First-principles data

In experiments on CsH2PO4 (P21/m), a = 7.899, b = 6.325, c = 4.89 Å (200 K, experimental value quoted from Frazer et al., on the paper's own axes).
Task: estimate the vdW-DF2 result for monoclinic cesium dihydrogen phosphate in P21/m.
Answer: lattice constant a 5.040 angstrom, b-axis lattice constant 6.395 angstrom, unit cell dimension c 7.910 angstrom and lattice angle β 107.36 °

When MnBr2 (P-3m1) is measured, a = 3.869 Å (CdI2 type).
Q: What does HSE06+D3 give for MnBr2 in P-3m1 (remark: D3 may have made this false)?
A: The lattice constant a is 3.821 angstrom and the unit cell dimension c is 6.106 angstrom.

Task: estimate the r2SCAN+D3 result for NaBH4 in P42/nmc (remark: in the model cell's axes, which needn't be the real crystal's).
Answer: c11 49.5 GPa, c12 9.2 GPa, c13 11.8 GPa, c33 55.2 GPa, c44 10.3 GPa and c66 11.5 GPa

Q: What does vdW-DF-cx give for rhombohedral perovskite praseodymium aluminate?
A: The c33 is 408 GPa, the c44 is 126 GPa and the c66 is 108 GPa.

In experiments on BiOI (P4/nmm), the smallest direct gap is 1.94 eV (298 K, optical absorption).
Q: What does PBEsol-1/2 give for tetragonal bismuth oxyiodide in P4/nmm (geometry from r2SCAN plus rVV10 nonlocal correlation)?
A: The calculated smallest direct gap is 3.36 eV.

Measurements on Ba2GdNbO6 (I4/m) find a volume of 15.33 Å³/atom (diffraction).
Task: estimate the r2SCAN meta-GGA result for double perovskite barium gadolinium niobate in I4/m.
Answer: average volume per atom 15.4 Å³ per atom

In experiments on HgCl2 (Pnma), the formation enthalpy is -224.3 kJ/mol (orthorhombic).
Q: What does LAK give for HgCl2 (mercuric chloride) in Pnma?
A: The formation enthalpy is -0.81 eV per atom.

When CaS (Fm-3m) is measured, the volume is 23.03 Å³/atom (diffraction).
Q: What does OFR2 give for rock-salt CaS in Fm-3m?
A: The average volume per atom is 22.4 Å³ per atom.

As measured, CsLiSO4 (Pnma) has a volume of 16.25 Å³/atom (diffraction).
Q: What does MS2 give for CsLiSO4 (cesium lithium sulfate) in Pnma?
A: The average volume per atom is 16.2 Å³ per atom.

Experimentally, Sb (R-3m) has a longitudinal speed of sound of 3140 m/s (α-As type), a transverse speed of sound of 1.8 km/s (295 K) and a Debye temperature of 211 K (rhombohedral, 0 K).
Q: What does r2SCAN meta-GGA give for A7 antimony?
A: The longitudinal wave velocity v_l is 3.23 km/s, the S-wave velocity V_S is 1.96 km/s and the Debye temperature is 192 K.

Task: estimate the r2SCAN+rVV10 result for hexagonal vanadium diboride.
Answer: c33 520 GPa, c44 239 GPa and c66 300 GPa

Task: estimate the PBE0 result for ZnCr2O4 (zinc chromite) in Fd-3m.
Answer: shear modulus (isotropic average) 84.3 GPa, E_iso 222 GPa, isotropic Poisson's ratio 0.316, c11 289 GPa, c12 158 GPa and c13 158 GPa